## Sn2S2SeTe (space group P3m1)
PBE+D3(BJ) results
unit cell dimension a: 3.797 Å
c-axis lattice parameter: 24.19 Å
mass density: 5.587 g/cm³
mean NN distance: 2.698 Å
shortest Sn–neighbor distance in the first coordination shell: 2.618 Å
distance from Sn to its farthest first-shell neighbor: 2.933 Å

## sodium antimonide (space group Pmm2), pressurized to 2 GPa
DFT-r2SCAN results
unit cell dimension a: 3.339 Å
lattice constant b: 5.286 Å
c-axis lattice parameter: 5.867 Å
mass density: 3.058 g/cm³
mean NN distance: 3.181 Å
shortest Sb–neighbor distance in the first coordination shell: 3.146 Å
lab value: Na3Sb (hexagonal, P63/mmc) at ambient pressure: density 2.68 g/cm³ (calculated from X-ray cell)

## ReW3S4Se4 (space group P3m1), pressurized to 4 GPa
PBE+D3(BJ) results
unit cell dimension a: 3.162 Å
c-axis lattice parameter: 24.05 Å
mass density: 9.427 g/cm³
mean NN distance: 2.444 Å

## HgNiF3 (space group Pm-3m), AFM, alternating (001) planes
DFT-PBEsol results
unit cell dimension a: 3.993 Å
mass density: 8.251 g/cm³
mean NN distance: 2.158 Å

## Mn3GeO4 (space group Cm), +1% axial strain in the [010] direction
rev-vdW-DF2 results
unit cell dimension a: 4.279 Å
lattice constant b: 4.159 Å
c-axis lattice parameter: 10.59 Å
mass density: 5.391 g/cm³
mean NN distance: 2.036 Å
shortest Ge–neighbor distance in the first coordination shell: 1.889 Å

## rubidium graphite (space group P6/mmm), -1% axial strain in the [0001] direction
DFT (LDA) results
unit cell dimension a: 4.934 Å
c-axis lattice parameter: 5.454 Å
mass density: 2.621 g/cm³
mean NN distance: 1.608 Å
shortest C–neighbor distance in the first coordination shell: 1.424 Å
distance from C to its farthest first-shell neighbor: 1.425 Å

## Sn2TiSiO8 (space group P3m1), pressurized to 3 GPa
DFT-PBEsol results
unit cell dimension a: 5.813 Å
c-axis lattice parameter: 9.687 Å
mass density: 2.585 g/cm³
mean NN distance: 1.722 Å
shortest Ti–neighbor distance in the first coordination shell: 1.760 Å
distance from Ti to its farthest first-shell neighbor: 1.788 Å

## LiTiWO5 (space group Amm2), +0.75% uniaxial strain along [001]
DFT-PBEsol results
unit cell dimension a: 10.09 Å
lattice constant b: 3.772 Å
c-axis lattice parameter: 9.781 Å
mass density: 5.686 g/cm³
mean NN distance: 1.877 Å
shortest O–neighbor distance in the first coordination shell: 1.804 Å

## In2AlScO6 (space group R3), -3% axial strain in the [0001] direction
DFT-PBEsol results
unit cell dimension a: 5.312 Å
c-axis lattice parameter: 13.57 Å
mass density: 5.973 g/cm³
mean NN distance: 1.977 Å
shortest Sc–neighbor distance in the first coordination shell: 2.040 Å
distance from Sc to its farthest first-shell neighbor: 2.174 Å

## Bi2Pt2ZrSr (space group R3m), +2.25% isotropic strain within the (0001) plane
DFT-PBEsol results
unit cell dimension a: 4.776 Å
c-axis lattice parameter: 23.37 Å
mass density: 10.65 g/cm³
mean NN distance: 2.773 Å
shortest Sr–neighbor distance in the first coordination shell: 3.068 Å
distance from Sr to its farthest first-shell neighbor: 3.425 Å

## B2NP (space group P-3m1)
rVV10 results
unit cell dimension a: 2.637 Å
c-axis lattice parameter: 14.57 Å
mass density: 2.521 g/cm³
mean NN distance: 1.665 Å

## PtNi3GeSi3 (space group Pm)
DFT (LDA) results
unit cell dimension a: 5.236 Å
lattice constant b: 3.414 Å
c-axis lattice parameter: 5.696 Å
mass density: 8.612 g/cm³
mean NN distance: 2.301 Å
interaxial angle β in the conventional cell: 90.38 °

## VMg4N4 (space group P-43m)
DFT-PBEsol results
unit cell dimension a: 4.777 Å
mass density: 3.111 g/cm³
mean NN distance: 2.044 Å

## Ag9InSn2 (space group P-6m2), -2.4% biaxial strain in the (11-20) plane
DFT-PBE results
unit cell dimension a: 3.073 Å
c-axis lattice parameter: 28.12 Å
mass density: 9.273 g/cm³
mean NN distance: 2.912 Å
shortest Ag–neighbor distance in the first coordination shell: 2.872 Å
distance from Ag to its farthest first-shell neighbor: 3.219 Å

## Ga2TeSe (space group P-6m2)
PBE+D3(BJ) results
unit cell dimension a: 3.934 Å
c-axis lattice parameter: 16.29 Å
mass density: 5.265 g/cm³
mean NN distance: 2.516 Å
shortest Ga–neighbor distance in the first coordination shell: 2.439 Å
distance from Ga to its farthest first-shell neighbor: 2.641 Å

## CuP2 (space group P21/c)
DFT-PBE results
unit cell dimension a: 5.812 Å
lattice constant b: 4.832 Å
c-axis lattice parameter: 7.551 Å
mass density: 4.259 g/cm³
mean NN distance: 2.230 Å
interaxial angle β in the conventional cell: 112.6 °
lab value: a = 5.8, b = 4.806, c = 7.526 Å (X-ray diffraction, on the paper's own axes), density 4.2 g/cm³

## BiSb3SeTe5 (space group Cm)
PBE+D3(BJ) results
unit cell dimension a: 15.13 Å
lattice constant b: 4.215 Å
c-axis lattice parameter: 9.601 Å
mass density: 7.026 g/cm³
mean NN distance: 2.870 Å
interaxial angle β in the conventional cell: 94.68 °

## MoW2TaS8 (space group P-6m2)
PBE+D3(BJ) results
unit cell dimension a: 3.190 Å
c-axis lattice parameter: 24.09 Å
mass density: 7.049 g/cm³
mean NN distance: 2.420 Å
shortest W–neighbor distance in the first coordination shell: 2.414 Å
distance from W to its farthest first-shell neighbor: 2.415 Å

## MoCoNiSi3 (space group R3m)
DFT-PBEsol results
unit cell dimension a: 3.778 Å
c-axis lattice parameter: 19.53 Å
mass density: 6.146 g/cm³
mean NN distance: 2.331 Å
shortest Ni–neighbor distance in the first coordination shell: 2.318 Å
distance from Ni to its farthest first-shell neighbor: 2.524 Å

## InGaO3 (space group R3c), +3% isotropic strain within the (0001) plane
DFT-PBE results
unit cell dimension a: 5.490 Å
c-axis lattice parameter: 13.73 Å
mass density: 6.467 g/cm³
mean NN distance: 2.029 Å
shortest Ga–neighbor distance in the first coordination shell: 1.991 Å
distance from Ga to its farthest first-shell neighbor: 2.190 Å

## monoclinic WO3 (space group P21/c), -1.2% biaxial strain in the (100) plane
DFT-PBEsol results
unit cell dimension a: 7.655 Å
lattice constant b: 7.408 Å
c-axis lattice parameter: 7.604 Å
mass density: 7.143 g/cm³
mean NN distance: 1.813 Å
shortest O–neighbor distance in the first coordination shell: 1.797 Å
lab value: WO3 (monoclinic, P21/c): a = 7.297, b = 7.528, c = 7.68 Å (powder, P21/n setting, XRD Rietveld refinement, on the paper's own axes); unstrained WO3 (monoclinic, P21/c): density 7.2 g/cm³

## VWS3Se (space group P3m1), +3% axial strain in the [11-20] direction
PBE+D3(BJ) results
unit cell dimension a: 3.184 Å
c-axis lattice parameter: 12.05 Å
mass density: 6.318 g/cm³
mean NN distance: 2.387 Å
shortest S–neighbor distance in the first coordination shell: 2.321 Å
distance from S to its farthest first-shell neighbor: 2.429 Å

## rhombohedral barium titanium oxide, +1.5% isotropic strain within the (0001) plane
DFT-PBE results
unit cell dimension a: 5.835 Å
c-axis lattice parameter: 7.074 Å
mass density: 5.570 g/cm³
mean NN distance: 2.055 Å
shortest O–neighbor distance in the first coordination shell: 1.868 Å
distance from O to its farthest first-shell neighbor: 1.868 Å
lab value: unstrained BaTiO3 (R3m): a = 5.655, c = 6.953 Å (diffraction); unstrained BaTiO3 (tetragonal, P4mm): density 6000 kg/m³, or 6 g/cm³

## B6AsSb5 (space group P3m1)
DFT (LDA) results
unit cell dimension a: 3.632 Å
c-axis lattice parameter: 17.79 Å
mass density: 6.117 g/cm³
mean NN distance: 2.199 Å

## erbium niobate (space group I-4m2)
DFT-PBEsol results
unit cell dimension a: 3.993 Å
c-axis lattice parameter: 10.81 Å
mass density: 6.247 g/cm³
mean NN distance: 2.005 Å
shortest Nb–neighbor distance in the first coordination shell: 1.955 Å
distance from Nb to its farthest first-shell neighbor: 2.016 Å

## GeSi5 (space group P3m1), +0.75% biaxial strain in the (0001) plane
DFT-PBEsol results
unit cell dimension a: 3.897 Å
c-axis lattice parameter: 9.438 Å
mass density: 2.850 g/cm³
mean NN distance: 2.363 Å
shortest Ge–neighbor distance in the first coordination shell: 2.391 Å
distance from Ge to its farthest first-shell neighbor: 2.402 Å

## La2Na2SbCl5 (space group I4/mmm)
PBE+D3(BJ) results
unit cell dimension a: 6.116 Å
c-axis lattice parameter: 17.78 Å
mass density: 3.110 g/cm³
mean NN distance: 2.873 Å
shortest Na–neighbor distance in the first coordination shell: 3.093 Å
distance from Na to its farthest first-shell neighbor: 3.203 Å

## TiSiC2 (space group P3m1), -0.5% axial strain in the [0001] direction
DFT-PBEsol results
unit cell dimension a: 3.246 Å
c-axis lattice parameter: 5.032 Å
mass density: 3.617 g/cm³
mean NN distance: 1.912 Å
shortest C–neighbor distance in the first coordination shell: 1.879 Å
distance from C to its farthest first-shell neighbor: 2.108 Å

## Zr2TiGeO8 (space group Cm), at 5 GPa
DFT-r2SCAN results
unit cell dimension a: 12.46 Å
lattice constant b: 3.811 Å
c-axis lattice parameter: 6.761 Å
mass density: 4.657 g/cm³
mean NN distance: 1.877 Å
shortest O–neighbor distance in the first coordination shell: 1.763 Å

## SnGeSi2O8 (space group P2/m), +0.75% biaxial strain in the (001) plane
DFT-PBEsol results
unit cell dimension a: 4.429 Å
lattice constant b: 2.896 Å
c-axis lattice parameter: 8.774 Å
mass density: 5.542 g/cm³
mean NN distance: 1.833 Å
shortest Ge–neighbor distance in the first coordination shell: 1.900 Å

## VTaO5 (space group P21/m), +1% axial strain in the [100] direction
DFT-PBEsol results
unit cell dimension a: 3.936 Å
lattice constant b: 3.715 Å
c-axis lattice parameter: 12.36 Å
mass density: 5.730 g/cm³
mean NN distance: 1.795 Å
shortest Ta–neighbor distance in the first coordination shell: 1.859 Å

## AlGa3O6 (space group Cm), pressurized to 8 GPa
DFT-PBE results
unit cell dimension a: 12.12 Å
lattice constant b: 3.018 Å
c-axis lattice parameter: 5.756 Å
mass density: 5.388 g/cm³
mean NN distance: 1.831 Å
shortest Al–neighbor distance in the first coordination shell: 1.772 Å